DFT results

InGaP2 (P3m1), +0.8% biaxial strain in the (0001) plane
functional: PET-OMat-S (machine-learned potential)
mean atomic volume: 24 Å³ per atom

hexagonal close-packed La
functional: DFT (PBEsol)
mean atomic volume: 34 Å³ per atom
lab value: La (Fm-3m): volume = 37.03 Å³/atom (diffraction)

Ge2Bi2SeTe4 (Cm)
functional: DFT (PBEsol)
mean atomic volume: 30 Å³ per atom

Ni4B3 (C2/c)
functional: CHGNet 0.3.0 (machine-learned potential)
mean atomic volume: 9 Å³ per atom
lab value: volume = 8.52 Å³/atom (diffraction)

Nb2Si (Fm-3m)
functional: DFT-LDA
mean atomic volume: 18 Å³ per atom

Co3Pd (Imm2), -3.6% biaxial strain in the (010) plane
functional: DFT (PBEsol)
mean atomic volume: 11 Å³ per atom

IrAl5 (R-3c), -0.8% biaxial strain in the (0001) plane
functional: RPBE
mean atomic volume: 15 Å³ per atom

PtSi5C5Sn (P3m1)
functional: DFT (PBEsol)
mean atomic volume: 12 Å³ per atom

W4S5Se3 (Cm), Cm order with 40% unlike pairs
functional: GFN1-xTB (tight binding)
mean atomic volume: 18 Å³ per atom

ordered Ta0.5Nb0.5 (P4/nmm), -3% biaxial strain in the (001) plane
functional: DFT (PBE)
mean atomic volume: 18 Å³ per atom

ordered MgSn0.5Si0.5O3 (R3), +2.4% uniaxial strain along [0001]
functional: DFT (r2SCAN)
mean atomic volume: 10 Å³ per atom

KFe2BiAs (I4mm), +0.75% biaxial strain in the (100) plane
functional: MACE-MPA-0 (machine-learned potential)
mean atomic volume: 23 Å³ per atom

L12 FePd3, +2.4% biaxial strain in the (110) plane
functional: MACE-MPA-0 (machine-learned potential)
mean atomic volume: 15 Å³ per atom

SnMgSTe (R3m), -1.5% biaxial strain in the (0001) plane
functional: rev-vdW-DF2
mean atomic volume: 25 Å³ per atom

EuAu3 (Fm-3m)
functional: DFT (PBEsol)
mean atomic volume: 20 Å³ per atom

HfSiS (P4/nmm), at 6 GPa
functional: CHGNet 0.3.0 (machine-learned potential)
mean atomic volume: 16 Å³ per atom
lab value: HfSiS (P4/nmm) at ambient pressure: volume = 16.52 Å³/atom (diffraction)

Pt6SiGe2 (P-6)
functional: PET-OMat-S (machine-learned potential)
mean atomic volume: 16 Å³ per atom

ordered SnSe0.5Te0.5 (R-3m)
functional: DFT (PBEsol)
mean atomic volume: 29 Å³ per atom

ordered Ga0.5Al0.5P (R3m)
functional: DFT (PBEsol)
mean atomic volume: 21 Å³ per atom

ordered CoGe0.5Si0.5 (P21)
functional: PET-OMat-S (machine-learned potential)
mean atomic volume: 12 Å³ per atom

MnCr2O4 (F-43m), -1% biaxial strain in the (001) plane
functional: rigid-ion Morse (force field)
mean atomic volume: 11 Å³ per atom
lab value: unstrained MnCr2O4 (Fd-3m): volume = 10.72 Å³/atom (diffraction)

Te-I
functional: PET-OMat-S+D3(BJ) (machine-learned potential)
mean atomic volume: 33 Å³ per atom
lab value: volume = 34.00 Å³/atom (diffraction)

Ga3N2Sb (P3m1)
functional: PET-MAD-S 1.6 (machine-learned potential)
mean atomic volume: 16 Å³ per atom

WP2 (C2/m), at 3 GPa
functional: DFT (r2SCAN)
mean atomic volume: 14 Å³ per atom
lab value: WP2 (C2/m) at ambient pressure: volume = 14.60 Å³/atom (diffraction)

zincblende SnC
functional: r²SCAN+SOC
mean atomic volume: 16 Å³ per atom

Ca2YV3O8 (P-1)
functional: PBE+U
mean atomic volume: 13 Å³ per atom

ordered PtNiSi0.5Ge1.5 (Pm)
functional: MACE-MPA-0 (machine-learned potential)
mean atomic volume: 15 Å³ per atom

beta-NaS, at 4 GPa
functional: optB88-vdW
mean atomic volume: 20 Å³ per atom
lab value: NaS (R-3m) at ambient pressure: volume = 26.23 Å³/atom (diffraction)

ordered PbS0.5Se0.5 (P4/mmm), -2% uniaxial strain along [001]
functional: DFT (PBEsol)
mean atomic volume: 27 Å³ per atom

ordered Cd0.2Mg0.8O (I-4m2)
functional: PET-OMat-S (machine-learned potential)
mean atomic volume: 13 Å³ per atom

zincblende ZnSe
functional: DFT-LDA
mean atomic volume: 22 Å³ per atom
lab value: volume = 22.76 Å³/atom (diffraction)

ordered Mg0.5Cd0.5In2O4 (F-43m)
functional: WC
mean atomic volume: 13 Å³ per atom